Simulation summary

r²SCAN gives Ti4WC4N in R-3m, no. 166 a density of electronic states g(E) within roughly 0.2 eV on either side of the Fermi level of 0.326 states/eV per atom.
r²SCAN gives Ge3SeTe2 in Pmmn a formation energy of -0.04 eV atom⁻¹.
GGA-PBEsol predicts that Ta3Cu5 in P4/mmm (+2.4% biaxial strain in the (001) plane) (remark: doubtful) has a ΔE vs. the undeformed cell of 8.200 meV atom⁻¹.
GGA-PBEsol predicts that MgSc2N in P63/mmc, no. 194 ((0001) biaxial strain, ε = +3%) has a volume per atom of 18.3 A^3/atom.
SevenNet-0 (machine-learned potential) predicts that Ti3PbO in Pm-3m, no. 221 has a lowest zone-center optical phonon frequency (negative if imaginary) of 123.7 cm⁻¹.
r²SCAN predicts that Sr4Ga6O12S in I-43m, no. 217 has a volume per atom of 18.7 A^3/atom.
GGA-PBEsol gives Y6AsP4Bi in C2/m, no. 12 a density of electronic states g(E) within roughly 0.4 eV on either side of the Fermi level of 0.165 states/eV per atom.
rVV10 predicts that C10H8BCl2N2 in P-1, no. 2 (P = 4 GPa) (remark: doubtful: the cell isn't fully relaxed) has a calculated band-gap energy of 0.11 eV.
r²SCAN predicts that In5N2P2Sb in R3m (at 4 GPa) has a unit-cell edge length a of 3.896 Å, a lattice constant c of 49.87 Å, a density of 5.971 g/cc, a ⟨d_NN⟩ of 2.327 Å, a distance from indium to the closest atom in its first coordination shell of 2.121 Å and a d_max from In to its first coordination shell of 2.509 Å.
GGA-PBEsol predicts that Pb3Te2Br2 in C2/m, no. 12 ((001) biaxial strain, ε = -1.5%) has a volume per atom of 35.3 A^3/atom.
r2SCAN+D4 gives C5H4O3 in P21/c (at 2 GPa) a volume per atom of 8.7 A^3/atom. Measurements on C5H4O3 (P21/c) at ambient pressure find a volume of 10.32 Å³/atom (293 K, diffraction).
GGA-PBEsol predicts that AgZnGaSe3 in Cm (+1% uniaxial strain along [010]) has a volume per atom of 23.8 A^3/atom.